With WC, we obtain for Ba2 O9 Sr1 Ti3 (P-3m1) (remark: doubtful: it includes the strain energy of another functional's geometry) a formation energy of -3.22 eV/atom. With DFT-LDA, we obtain for C3 Ge1 Si4 (R3m) a density of states within about 0.2 eV of the Fermi level of 0.239 states/eV per atom. With GGA-PBE, we obtain for HfZr3O8 (P1) an electron effective mass of 1.63 m_e. With PET-OMat-S (machine-learned potential), we obtain for Cl2 P2 Ta1 Y1 (R-3m) (remark: without LO-TO splitting) a highest zone-center phonon of 355 cm-1. Calculations on B4 Fe7 Mn1 (Cmm2) ((001) plane strained biaxially by +2.4%) with revTPSS yield a magnetic moment of 1.30 μB/atom. With GGA-PBEsol, we obtain for Ag1 Bi1 Cu1 Pd1 (F-43m) a volume of 17.5 Å³/atom. Calculations on Ga1 In1 N6 Sc4 (C2/m) ((001) plane strained biaxially by -3%) with PET-OMat-S+D3(BJ) (machine-learned potential) yield a volume of 10.8 Å³/atom. With AM05, we obtain for MnNiO2 (I41/amd) a density of states within about 0.2 eV of the Fermi level of 0.671 states/eV per atom, a spin polarisation near the Fermi level of 0.83 % and a largest spin moment on one atom of 4.127 μB. With GGA-PBEsol, we obtain for Li5 P3 Ti1 (C2/c) (remark: doubtful: it includes the strain energy of another functional's geometry) a formation energy of -0.75 eV/atom. Calculations on C2 Cu1 In1 O6 (R-3) (at 1.5 GPa) with PBE+U yield a volume of 10.9 Å³/atom. With GGA-PBE, we obtain for lutetium scandium oxide (I4/mcm) an electron effective mass of 0.36 m_e. With GGA-PBE, we obtain for Cl2 Li5 P1 S4 (Amm2) ((001) plane strained biaxially by +0.5%) a calculated band gap of 2.81 eV. Calculations on a 2D sheet of Br4 Co1 Ni1 (biaxial in-plane strain ε = +2.25%) with GGA-PBE yield a mean distance to the nearest neighbour of 2.586 Å, a height between the outermost atoms of 2.768 Å, a shortest distance from Co to its first shell of neighbours of 2.607 Å and a longest distance from Co to its first shell of neighbours of 2.621 Å. With optB88-vdW, we obtain for Sn2ZrTiO6 (Pmm2) (+2% uniaxial strain along [001]) (remark: doubtful) a hole mass (harmonic mean over directions) of 0.573 m_e. With r²SCAN, we obtain for Ni2 Th1 (Fd-3m) a volume of 16.1 Å³/atom. In experiments on Ni2 Th1 (P6/mmm), the volume is 17.50 Å³/atom (diffraction). Calculations on a 2D sheet of Bi1 Ge1 Sb1 Se4 with MS2 yield an electron affinity of 4.76 eV. Calculations on zincblende indium monophosphide (F-43m) (ε = +2.4% along [001], all other strain components zero) with GFN1-xTB (tight binding) yield an energy relative to the unstrained cell of 4.241 meV/atom and a uniaxial stress, positive in tension of 2.097 GPa. With GGA-PBEsol, we obtain for As1 In3 P2 (Imm2) a shear modulus (Hill average) of 30.31 GPa, a Young's modulus (Hill average) of 78.32 GPa, a Poisson's ratio (Hill average) of 0.292, a Vickers hardness (empirical estimate) of 4.577 GPa and a longitudinal speed of sound in a polycrystal of 4.513 km/s. Calculations on O6 Pb2 Si1 Zr1 (Amm2) with MACE-MPA-0 (machine-learned potential) yield a bulk modulus of 81 GPa. Calculations on zinc silicon nitride (P2_1/c) (-1.5% biaxial strain parallel to (001), zero out-of-plane strain) with DFT-LDA yield a calculated smallest direct gap of 3.879 eV. Calculations on Co2 Mn3 O5 (R-3m) ((11-20) plane strained biaxially by -1.5%) with rigid-ion Morse (force field) yield an energy relative to the unstrained cell of 4.098 meV/atom and a mean in-plane stress, positive in tension of -4.301 GPa. With GGA-PBEsol, we obtain for a 2D sheet of Cl1 F4 Ge4 N1 a lattice constant a of 4.868 Å, a lattice constant b of 8.118 Å, a mean distance to the nearest neighbour of 1.969 Å and a height between the outermost atoms of 3.658 Å. With GGA-PBE, we obtain for CuCrAsI (R3m) a magnetic moment of 0.75 μB/atom. Calculations on C4 Hf1 Mo1 Ta2 (R3m) with r²SCAN yield a density of states within about 0.2 eV of the Fermi level of 0.310 states/eV per atom. Calculations on cadmium metasilicate (C2/m) (at 6 GPa) with PBE0@PBE yield a calculated smallest direct gap of 4.083 eV. Experiment gives CdSiO3 (P21/c) at ambient pressure a band gap of 5.1 eV (powder, 10 K, synchrotron UV-VUV luminescence excitation edge). With PET-MAD-S 1.6 (machine-learned potential), we obtain for Br1 Cl1 I1 Pb1 Rb1 (Pmmm) a bulk modulus of 20 GPa. With GGA-PBEsol, we obtain for Mg2Sn (Fm-3m) (on the lattice of Mg2Ge) a longitudinal speed of sound in a polycrystal of 5.597 km/s, a transverse speed of sound in a polycrystal of 2.943 km/s and an elastic Debye temperature of 352.3 K. With Stillinger-Weber (force field), we obtain for a 2D sheet of Mo1 S1 Se1 a mean in-plane Young's modulus of the sheet of 96.67 N/m. Calculations on ordered Mg0.75Zn0.25O (R-3m) with GGA-PBEsol yield a lattice constant a of 2.992 Å, a lattice constant c of 29.22 Å, a density of 4.449 g/cm³, a mean distance to the nearest neighbour of 2.106 Å and a shortest distance from Zn to another atom of 2.137 Å. With GGA-PBEsol, we obtain for Mg4GeSiO8 (P3m1) (-1.6% uniaxial strain along [0001]) a lattice constant a of 5.994 Å, a lattice constant c of 4.793 Å, a density of 3.629 g/cm³, a mean distance to the nearest neighbour of 1.803 Å, a shortest distance from Ge to its first shell of neighbours of 1.721 Å and a longest distance from Ge to its first shell of neighbours of 1.787 Å. Calculations on Hf1 N2 W1 (P-6m2) ((0001) plane strained biaxially by +3%) with r²SCAN yield a density of states within about 0.2 eV of the Fermi level of 0.328 states/eV per atom, a mean Fermi velocity of 3.138 10⁵ m/s and a mean in-plane stress, positive in tension of 15.80 GPa. With MACE-MPA-0 (machine-learned potential), we obtain for CuAl2O4 (Fd-3m) a shear modulus (Hill average) of 69.50 GPa, a Young's modulus (Hill average) of 185.0 GPa, an elastic constant C11 of 241.0 GPa, an elastic constant C12 of 152.9 GPa, an elastic constant C44 of 94.37 GPa and a Poisson's ratio (Hill average) of 0.331.